With DFT (r2SCAN), we obtain for orthorhombic Al4NiSr(010) in No. 63 (non-spin-polarized) a surface energy γ of 1.00 J/m².

With DFT (r2SCAN), we obtain for HfNb4Sb4 in I4/m a ΔEf of -0.37 eV atom⁻¹.

Calculations on a C substitutional on P (C_P) in triclinic AgP15 in No. 2 with the study of a defect (r²SCAN+rVV10, against HSE06's band edges) yield a formation energy of the defect with the Fermi level at mid-gap, under growth conditions that favour it of 1.96 eV.

Calculations on tetragonal ordered In0.75Ga0.25Te in No. 121 with r²SCAN+rVV10 yield a volumetric mass density of 6.19 g/cm³, a decomposition energy (negative if stable) of 76 meV atom⁻¹, a crystal binding energy relative to isolated atoms of 2.98 eV atom⁻¹ and a Fermi-level density of states of 0.03 per eV per atom.

With DFT (r2SCAN), we obtain for rhombohedral AlLu3O6 in No. 148 an elongation of the equilibrium crystal habit of 1, a flatness of the equilibrium crystal habit of 1, a percentage area of the main crystallographic form in the equilibrium habit of 33 %, a Wulff-averaged surface energy of 1.52 J/m², a formation energy E_f of 5 nm NPs of -3.556 eV atom⁻¹ and a sphericity (Wulff construction) of 0.94.

Calculations on orthorhombic Co2Ga4Mn in No. 71 with DFT (r2SCAN) yield a ΔEf of -0.11 eV atom⁻¹.

With DFT (r2SCAN), we obtain for orthorhombic RhRu6Ta5(123) in No. 71 a surface energy γ of 2.49 J/m².

Calculations on GeTe2 in P21/c with r²SCAN+rVV10 yield a shear elastic modulus of 8 GPa and an elastic modulus (E) of 19 GPa.

With hybrid DFT (HSE06), we obtain for cubic ordered Cd0.25Zn0.75Te in No. 215 a calculated direct gap Eg^dir of 2.04 eV and a calculated band gap with SOC of 1.74 eV.

With DFT (r2SCAN), we obtain for Pb16Zn4HfTi3Nb8O48 in Cm a volumetric mass density of 8.24 g/cm³, a decomposition energy (negative if stable) of 36 meV atom⁻¹ and a crystal binding energy relative to isolated atoms of 5.44 eV atom⁻¹.

Calculations on orthorhombic Fe3Pd13(100) in No. 38 with DFT (r2SCAN) yield a surface energy γ of 1.76 J/m².

Calculations on GaGeSe in R-3m with derived from a search for surface states (r²SCAN) yield a semilocal Eg(surface)/Eg(bulk) of 100 %.

Calculations on tetragonal Cu2Si3Zr2(103) in No. 129 with DFT (r2SCAN) yield a surface energy γ of 1.93 J/m².

Calculations on Tb2Zr2O7 in Fd-3m with DFT (r2SCAN) yield a volumetric mass density of 7.01 g/cm³ and a decomposition energy (negative if stable) of 40 meV atom⁻¹.

With DFT (r2SCAN), we obtain for the (110) surface of Y3CBi in Cmmm a surface energy γ of 0.78 J/m².

Calculations on triclinic MnO48Sc23Y8 in No. 1 with DFT (r2SCAN) yield a shear elastic modulus of 78 GPa and an elastic modulus (E) of 202 GPa.

Experiment gives AsCu3S4 (phase not stated) a shear modulus of 47.5 GPa (298 K, ultrasound) and a Young's modulus of 132 GPa (298 K). With DFT (r2SCAN), we obtain for cubic AsCu3S4 in No. 215 a shear elastic modulus of 31 GPa and an elastic modulus (E) of 83 GPa.

With RPBE, we obtain for Fe2P-type palladium silicide(11-21) a RPBE-calculated hydrogen adsorption energy ΔE_H* of -0.22 eV, an adsorption energy of OH calculated with the RPBE functional of -0.46 eV and a difference in adsorption energy (H minus OH) calculated with the RPBE functional of 0.24 eV.

Calculations on monoclinic Mn15Sb16Sr8Y in No. 8 with r²SCAN+rVV10 yield a ΔEf of -0.67 eV atom⁻¹.

Calculations on tetragonal AcC2 in No. 139 with r²SCAN+rVV10 yield a calculated band gap Eg of 0.00 eV.

Calculations on orthorhombic Al2B2Sc3 in No. 65 with r²SCAN+rVV10 yield an elongation of the equilibrium crystal habit of 1, a flatness of the equilibrium crystal habit of 1.173, a percentage area of the main crystallographic form in the equilibrium habit of 24 %, a Wulff-averaged surface energy of 1.99 J/m², a formation energy E_f of 5 nm NPs of -0.410 eV atom⁻¹ and a sphericity (Wulff construction) of 0.95.

Calculations on orthorhombic PPbRbS4 in No. 19 with DFT (r2SCAN) yield a net spin moment of 0.00 Bohr magnetons per atom.

Calculations on the (201) surface of MgSb2O6 in P42/mnm with DFT (r2SCAN) yield a surface energy γ of 1.57 J/m².

Calculations on rhombohedral Co4MgTi3 in No. 166 with DFT (r2SCAN) yield a cell volume per atom of 13.2 Å^3/atom.

With DFT (r2SCAN), we obtain for cubic NdO6Ra2Ta in No. 225 (remark: 4f moments left out) a net spin moment of 0.00 Bohr magnetons per atom.

With r²SCAN+rVV10, we obtain for triclinic CsS4Sb2 in No. 2 a ΔEf of -0.65 eV atom⁻¹.

With RPBE against the same mixture relaxed again, we obtain for tetragonal Hf3Si in No. 86 (compare: mixture) a RPBE energy relative to the mixture of competing phases of 31 meV atom⁻¹.

With DFT (r2SCAN), we obtain for hexagonal Sn2Ta in No. 180 a ΔEf of 0.13 eV atom⁻¹.

As measured, Ag5SbS4 (Cmc21) has a band gap of 1.62 eV (stephanite, powder, diffuse reflectance spectroscopy). Calculations on Ag5SbS4 in Cmc21 with hybrid DFT (HSE06) yield a calculated band gap Eg of 1.56 eV.

With DFT (r2SCAN), we obtain for antiperovskite GeOSr3 in No. 62 a net spin moment of 0.00 Bohr magnetons per atom.

Calculations on NiRh2F9 in P321 with DFT (r2SCAN) yield a net spin moment of 0.25 Bohr magnetons per atom.

Calculations on orthorhombic strontium tellurate in No. 60 with r²SCAN+rVV10 yield a ΔEf of -2.04 eV atom⁻¹.